Computed values

formula  symmetry  case  theory  remark  result  experimental value
BaPb2F6  Immm  under 10 GPa  r2SCAN  -  longest Pb–neighbour distance in the first coordination sphere 2.493 angstrom; (V − V_0)/V_0 -10.29 %  -
HfZr2C2  R-3m  -  PET-MAD-S 1.6 (machine-learned potential)  -  Hill shear modulus 88.61 GPa; VRH Young's modulus 213.7 GPa; second-order elastic constant C11 290.6 GPa; second-order elastic constant C12 57.23 GPa; second-order elastic constant C13 40.14 GPa; second-order elastic constant C33 241.1 GPa  -
Ta3NbRe2  P4/mmm  -  HSE06  -  frequency of the lowest Γ-point optical mode (negative values denote imaginary frequencies) 91.33 cm⁻¹  -
KMnTe2  I-4m2  -  PET-OMat-S (machine-learned potential)  -  frequency of the lowest Γ-point optical mode (negative values denote imaginary frequencies) 45.82 cm⁻¹  -
Al5P4As  I-4  at 1 GPa  PBEsol  without LO-TO splitting  ω_max(Γ) 438 cm⁻¹  -
CsBrF6  R-3m  +0.75% biaxial strain in the (11-20) plane  r2SCAN  -  E_strain 0.147 meV atom⁻¹; average in-plane stress (tensile positive) 0.163 GPa  -
gamma′-Ni3Al  Pm-3m  -  MACE-MPA-0 (machine-learned potential)  without LO-TO splitting  ω_max(Γ) 302 cm⁻¹  -
Mg2Sc2Ni  Fmmm  -  HSE06  -  DOS within ~0.4 eV of E_F 0.433 states/eV per atom  -
Ti4S7O  P1  -  PBEsol  without LO-TO splitting  ω_max(Γ) 733 cm⁻¹  -
AgCu2AsTe4  I-42m  -  PBEsol  without LO-TO splitting  ω_max(Γ) 193 cm⁻¹  -
wurtzite BeO  P63mc  +2% uniaxial strain along [1-100], other dimensions held  SG4  -  frequency of the lowest Γ-point optical mode (negative values denote imaginary frequencies) 321.3 cm⁻¹; average electronic part of the relative permittivity 3.146; long-wavelength refractive index n_∞ averaged over polarisation directions 1.774  unstrained BeO (hexagonal, P63mc): refractive index 1.72 (at 589 nm); unstrained BeO (wurtzite, P63mc): electronic permittivity 2.95
K2S2O5  P21/m  ε_biax = -0.75% in the (001) plane  PBEsol  -  E_strain 0.325 meV atom⁻¹; average in-plane stress (tensile positive) -0.393 GPa  -
HP-Bi2O3  -  -  PBEsol  -  cell volume per atom 15.4 Å³ per atom  Bi2O3 (P-421c): volume 16.88 Å³/atom (diffraction)
TiRu2Ni  P4/mmm  -  PBEsol  without LO-TO splitting  ω_max(Γ) 262 cm⁻¹  -
Hf3SnO8  I-42m  +3.6% (001) biaxial strain, out-of-plane dimension fixed  r2SCAN+D3(BJ)-ATM  -  frequency of the lowest Γ-point optical mode (negative values denote imaginary frequencies) 29.73 cm⁻¹; average electronic part of the relative permittivity 4.752; long-wavelength refractive index n_∞ averaged over polarisation directions 2.180; optical anisotropy Δn (n_e − n_o) -0.139  -
Cr3Si  Fm-3m  -  PBEsol  -  heat of formation -0.19 eV/atom  Cr3Si (Pm-3n): formation enthalpy -138 kJ/mol (298 K)